When InGaN2 (indium gallium nitride) (P-4m2, no. 115) (biaxially strained by -0.5% in the (001) plane) is calculated with GGA-PBEsol, the lowest ω_opt(Γ) (< 0 if imaginary) is 144.3 cm^-1.

We ran r²SCAN on Hf1 N8 Si5 (R-3m, no. 166) (at the lattice parameters of GeSi5N8) and found that its lowest ω_opt(Γ) (< 0 if imaginary) is 110.6 cm^-1, its orientationally averaged electronic relative permittivity ε_r,∞ is 5.574 and its polarization-averaged long-wavelength refractive index is 2.361.

We ran GGA-PBE on a two-dimensional structure of BiInSe3 (bismuth indium selenide) (in-plane strain: -0.8%, biaxial) and found that its lowest ω_opt(Γ) (< 0 if imaginary) is 26.91 cm^-1.

When ZrRuN2 (zirconium ruthenium nitride) (R-3m, no. 166) (biaxially strained by +1% in the (0001) plane) is calculated with GGA-PBE, the lowest ω_opt(Γ) (< 0 if imaginary) is 109.8 cm^-1.

We ran EAM (force field) on Pt3Cu3Al2 (R-3m) (remark: doubtful: it relaxed to a cell whose proportions differ from the given one's by over 8%) and found that its lowest ω_opt(Γ) (< 0 if imaginary) is 42.98 cm^-1.

When Ni4 Si1 Ti3 (Pm, no. 6) is calculated with PET-OMat-S (machine-learned potential), the lowest ω_opt(Γ) (< 0 if imaginary) is 95.68 cm^-1.

We ran SevenNet-l3i5 (machine-learned potential) on BaHf3O6 (barium hafnium oxide) (R32, no. 155) (remark: doubtful: it relaxed to a cell whose proportions differ from the given one's by over 8%) and found that its lowest ω_opt(Γ) (< 0 if imaginary) is -170.9 cm^-1.

When Al1 As1 In2 Sb2 (P3m1, no. 156) (biaxially strained by +2% in the (0001) plane) is calculated with PET-OMat-S (machine-learned potential), the lowest ω_opt(Γ) (< 0 if imaginary) is 34.42 cm^-1.

When TiC (P3m1) is calculated with GFN1-xTB (tight binding) (remark: doubtful: it relaxed to a cell whose proportions differ from the given one's by over 8%), the lowest ω_opt(Γ) (< 0 if imaginary) is -100.2 cm^-1.

When the Ta-Cu compound Ta2Cu (P4/mmm, no. 123) is calculated with GGA-PBEsol, the lowest ω_opt(Γ) (< 0 if imaginary) is 52.02 cm^-1.

When FeCoPd (P3m1) is calculated with EAM (force field), the lowest ω_opt(Γ) (< 0 if imaginary) is 87.33 cm^-1.

When BaSrO2 (barium strontium oxide) (R-3m, no. 166) (+1.5% [0001]/[11-20] shear strain) is calculated with LDA, the lowest ω_opt(Γ) (< 0 if imaginary) is 80.27 cm^-1.

We ran r²SCAN on cubic WO3 (under uniaxial strain of +2.4% in the [111] direction) and found that its lowest ω_opt(Γ) (< 0 if imaginary) is -290.0 cm^-1.

When Al1 B1 N2 (P-4m2, no. 115) (biaxially strained by -1% in the (110) plane) is calculated with GGA-PBEsol, the lowest ω_opt(Γ) (< 0 if imaginary) is 421.2 cm^-1, the orientationally averaged electronic relative permittivity ε_r,∞ is 4.835 and the polarization-averaged long-wavelength refractive index is 2.199.

We ran GGA-PBE on a two-dimensional structure of MoSe2 (molybdenum selenide) (at the lattice parameters of MoS2) and found that its lowest ω_opt(Γ) (< 0 if imaginary) is 165.3 cm^-1.

When Pb3 Se2 Te1 (P-3m1, no. 164) is calculated with GGA-PBEsol, the lowest ω_opt(Γ) (< 0 if imaginary) is 43.95 cm^-1.

When hexagonal close-packed La (biaxially strained by -1.6% in the (0001) plane) is calculated with GGA-PBEsol, the lowest ω_opt(Γ) (< 0 if imaginary) is 26.04 cm^-1.

When Ge3 Si2 Sn1 (I-4m2, no. 119) (biaxially strained by +1% in the (001) plane) is calculated with GGA-PBE, the lowest ω_opt(Γ) (< 0 if imaginary) is 59.14 cm^-1.

We ran MACE-MPA-0 (machine-learned potential) on Cs2TaNbO6 (cesium tantalum niobium oxide) (Pmm2, no. 25) and found that its lowest ω_opt(Γ) (< 0 if imaginary) is 49.04 cm^-1.

We ran PET-MAD-S 1.6 (machine-learned potential) on YRuB (yttrium ruthenium boride) (P-62m, no. 189) and found that its lowest ω_opt(Γ) (< 0 if imaginary) is -65.21 cm^-1.

When HfZrO4 (Cmmm) is calculated with LDA, the lowest ω_opt(Γ) (< 0 if imaginary) is 110.6 cm^-1, the orientationally averaged electronic relative permittivity ε_r,∞ is 4.951 and the polarization-averaged long-wavelength refractive index is 2.225.

When a two-dimensional structure of NiBr2 (nickel bromide) is calculated with PET-OMat-S (machine-learned potential), the lowest ω_opt(Γ) (< 0 if imaginary) is 95.00 cm^-1.

When WC-type WN (under uniaxial strain of +3.6% in the [1-100] direction) is calculated with PET-MAD-S 1.6 (machine-learned potential), the lowest ω_opt(Γ) (< 0 if imaginary) is 390.5 cm^-1.

We ran GGA-PBEsol on TiSi (titanium silicide) (Cmmm, no. 65) (biaxially strained by +2.4% in the (100) plane) and found that its lowest ω_opt(Γ) (< 0 if imaginary) is 102.1 cm^-1.

We ran SevenNet-l3i5 (machine-learned potential) on As1 Cl6 Cu1 K2 (Fm-3m, no. 225) (at the lattice parameters of K2CuSbCl6) and found that its lowest ω_opt(Γ) (< 0 if imaginary) is -76.46 cm^-1.

When GeSi3 (R3m) (-1.5% biaxial strain in the (0001) plane) is calculated with LDA, the lowest ω_opt(Γ) (< 0 if imaginary) is 94.36 cm^-1.

When BiNbO4 (bismuth niobium oxide) (Cmmm, no. 65) is calculated with SevenNet-l3i5 (machine-learned potential), the lowest ω_opt(Γ) (< 0 if imaginary) is -153.5 cm^-1.

When HfTaSi (hafnium tantalum silicide) (Pnma, no. 62) is calculated with PET-OMat-S (machine-learned potential), the lowest ω_opt(Γ) (< 0 if imaginary) is 86.50 cm^-1.

When the Ag-Al compound AgAl3 (P4/mmm, no. 123) is calculated with MACE-MPA-0 (machine-learned potential), the lowest ω_opt(Γ) (< 0 if imaginary) is 68.23 cm^-1.

We ran PET-OMat-S (machine-learned potential) on the Co-Pt-Pd-Ni compound Co3PtPdNi (Pmm2, no. 25) and found that its lowest ω_opt(Γ) (< 0 if imaginary) is 77.58 cm^-1.

We ran GGA-PBE on B1 LiF (under uniaxial strain of -0.5% in the [001] direction) and found that its lowest ω_opt(Γ) (< 0 if imaginary) is 273.9 cm^-1, its orientationally averaged electronic relative permittivity ε_r,∞ is 2.051, its polarization-averaged long-wavelength refractive index is 1.432 and its linear birefringence (e-ray index minus o-ray index) is -0.001. In experiments on unstrained LiF (Fm-3m), the electronic permittivity is 1.96 and the refractive index is 1.36 (at 3500 nm).

We ran PET-MAD-S 1.6 (machine-learned potential) on B1 Ga1 P1 Sb1 (P3m1, no. 156) (+1.6% (10-10) biaxial strain, out-of-plane dimension fixed) and found that its lowest ω_opt(Γ) (< 0 if imaginary) is 86.45 cm^-1.